{"compound": "LuYBr₆", "space_group": "R3̄, No. 148", "method": "r²SCAN+rVV10", "calculated density [g cm⁻³]": 4.92, "decomposition energy (negative if stable) [meV atom⁻¹]": 38, "cohesion energy [eV atom⁻¹]": 4.29}
{"compound": "CuFe₅O₈", "space_group": "R3̄m, No. 166", "method": "r2SCAN", "net magnetic moment μ [μB per atom]": 0.36, "measured": "Cu0.5Fe2.5O4 (alloy, Fd-3m): saturation moment per atom 0.7 μB (saturation magnetization at 10 K)"}
{"compound": "GdLuFe₄", "space_group": "R3̄m, No. 166", "method": "r2SCAN", "net magnetic moment μ [μB per atom]": 0.07}
{"compound": "RbLaTe₄", "space_group": "P4/nbm, No. 125", "system": "start: r²SCAN", "method": "G₀W₀@r²SCAN", "minimum direct G0W0 band gap (r2SCAN starting point) [eV]": 1.94, "smallest vertical gap minus band gap by single-shot GW on r2SCAN orbitals [eV]": 0.66}
{"compound": "BaSrS4", "space_group": "C2", "method": "HSE06", "theoretical minimum vertical gap between the valence and conduction bands [eV]": 2.61}
{"compound": "Cs₂KZn₃As₃", "space_group": "P6₃/mcm, No. 193", "method": "r²SCAN+rVV10", "average volume per atom [Å³ per atom]": 28.9}
{"compound": "KGeBr₃", "space_group": "P2₁3, No. 198", "method": "r2SCAN", "net magnetic moment μ [μB per atom]": 0.00}
{"compound": "InTeI", "space_group": "P2₁/c, No. 14", "method": "HSE06", "theoretical bandgap [eV]": 2.41}
{"compound": "WCo₃B₂", "space_group": "P6/mmm, No. 191", "method": "PBE", "theoretical bandgap [eV]": 0.00}
{"compound": "Sr₂ZnBi₂", "space_group": "Pmmn, No. 59", "method": "r2SCAN", "formation energy [eV atom⁻¹]": -0.85}
{"compound": "CuCoF₆", "space_group": "P2₁/c, No. 14", "method": "r²SCAN+U", "site magnetic moment (max.) [Bohr magnetons]": 3.08, "saturation magnetization [T]": 0.00, "energy of the lowest non-ferromagnetic order relative to the ferromagnetic state [meV per magnetic atom]": -145}
{"compound": "Lu(OH)Cl₂", "space_group": "P2₁/m, No. 11", "method": "r²SCAN+D4", "theoretical ΔE (lowest direct gap − fundamental gap, free-standing 1L) [eV]": 0.06, "IP of the freestanding monolayer [eV]": 8.32, "vacuum-level shift from one side of a freestanding layer to the other [eV]": 0.00, "theoretical band gap increase from bulk to freestanding monolayer [eV]": 0.32, "2D magnetization M_2D of a freestanding layer [μB per nm²]": 0}
{"compound": "Rb3AuPb4", "space_group": "Pmmn", "method": "r²SCAN+rVV10", "shear modulus [GPa]": 8, "modulus of elasticity in tension [GPa]": 20}
{"compound": "NaLaLu₂O₅", "space_group": "Cm, No. 8", "method": "r²SCAN+rVV10", "formation energy [eV atom⁻¹]": -3.36}
{"compound": "SbBO4", "space_group": "I41/amd", "method": "r2SCAN", "calculated density [g cm⁻³]": 6.06, "cohesion energy [eV atom⁻¹]": 5.14}
{"compound": "Rb₂ZnPdF₆", "space_group": "I4/m, No. 87", "method": "r2SCAN", "theoretical bandgap [eV]": 1.55}